First-principles data

Within HSE06, zeolite ABW-type LiZnAsO₄·H₂O is found to have a theoretical energy band gap of 5.36 eV.
Ti6VS12 (C2/m) was studied in HSE06, where its theoretical energy band gap equals 0.33 eV.
Within HSE06, inverse spinel Ga₂NiO₄ (Imma) is found to have a theoretical energy band gap of 3.59 eV. Measurements on Ga2NiO4 (alloy, Fd-3m) find a band gap of 3.8 eV (film, spectroscopic ellipsometry).
Ga₂PbO₄ (Ama2) was studied in HSE06, where its theoretical energy band gap equals 4.78 eV.
PuYLi₂F₈ (I4̄) was studied in HSE06, where its theoretical energy band gap equals 3.71 eV.
Within HSE06, MoBaRbF₆ (P3̄1c) is found to have a theoretical energy band gap of 4.07 eV.
Within r2SCAN+rVV10, C₁₆H₁₃ClO₂ (P2₁) is found to have a theoretical energy band gap of 3.16 eV.
Within HSE06, Rb3Tl3CrBr8 (C2/m) is found to have a theoretical energy band gap of 2.90 eV.
Within HSE06, VY₂CaO₆ (P1) is found to have a theoretical energy band gap of 3.07 eV.
Within r²SCAN, Zr₄Sb₃ (I4̄3d) is found to have a theoretical energy band gap of 0.00 eV.
ReFeBa₂O₆ (I4/mmm) was studied in HSE06, where its theoretical energy band gap equals 0.29 eV.
Ca4Mn3O10 (Pbca) was studied in r2SCAN+U, where its theoretical energy band gap equals 1.50 eV.
Within HSE06, InLi₄Br₅ (P3m1) is found to have a theoretical energy band gap of 2.15 eV.
Within r²SCAN, K2Ca2OsO6 (C2/m) is found to have a theoretical energy band gap of 0.28 eV.
C₁₃H₂₂O₃ (P2₁) was studied in HSE06, where its theoretical energy band gap equals 6.36 eV.
Cs3Y2BiTe6 (C2/m) was studied in r2SCAN+rVV10, where its theoretical energy band gap equals 2.17 eV.
Cu3Mo4O12 (R-3) was studied in HSE06, where its theoretical energy band gap equals 0.33 eV.
PaHo₂Rb₂Se₆ (C2/m) was studied in HSE06 (remark: 4f levels left out), where its theoretical energy band gap equals 2.12 eV.
Within HSE06, IrNpCu₂O₈ (Cmmm) is found to have a theoretical energy band gap of 0.24 eV.
LiTlPbCl6 (P-31c) was studied in r2SCAN+rVV10, where its theoretical energy band gap equals 2.18 eV.
Cu₃(PO₄)₂·H₂O (C2/c) was studied in HSE06, where its theoretical energy band gap equals 3.72 eV.
Within HSE06, Tb₁₆B₄Br₂₃ (C2/m) (remark: 4f levels left out) is found to have a theoretical energy band gap of 0.00 eV.
WCuRbS₄ (P2₁/m) was studied in HSE06, where its theoretical energy band gap equals 2.25 eV.
Ir₂Te₃ (R3̄c) was studied in HSE06, where its theoretical energy band gap equals 0.13 eV.
Within HSE06, PtIr₂Fe (I4̄m2) is found to have a theoretical energy band gap of 0.00 eV.
Al₅ZnCo₆ (Cmmm) was studied in r²SCAN, where its theoretical energy band gap equals 0.00 eV.
Within HSE06, PdFeBi₂O₆ (P2₁/c) is found to have a theoretical energy band gap of 1.62 eV.
Np2AsH2S (P-3m1) was studied in HSE06, where its theoretical energy band gap equals 0.00 eV.
In2Se2S (C2/m) was studied in HSE06, where its theoretical energy band gap equals 1.99 eV.
Within r2SCAN+rVV10, C16H14Cl2Mo2N6O5 (P-1) is found to have a theoretical energy band gap of 2.25 eV.
Within HSE06, Pd₂NiSe₄ (C2/m) is found to have a theoretical energy band gap of 0.00 eV.
Within HSE06, WPO₄F (C2/c) is found to have a theoretical energy band gap of 2.03 eV.